Simulation summary

When MoSeTe [C2/m] is calculated with rev-vdW-DF2, the cell volume per atom is 23.6 Å³/atom. We ran mBEEF on CoPt2Al2 [Imm2] (remark: doubtful: it includes the strain energy of another functional's geometry) and found that its E_form is -0.56 eV/atom. When C15 ZrCr₂ (-1.5% (111) biaxial strain) is calculated with r²SCAN, the cell volume per atom is 14.7 Å³/atom. Measurements on unstrained ZrCr2 (Fd-3m) find a volume of 15.65 Å³/atom (diffraction). We ran HSE on Cu₂CdGeTe₄ [I4̄2m] (-1.2% (001) biaxial strain) and found that its calculated smallest direct gap is 0.756 eV, its strain energy per atom is 1.681 meV/atom and its mean in-plane stress (negative in compression) is -0.770 GPa.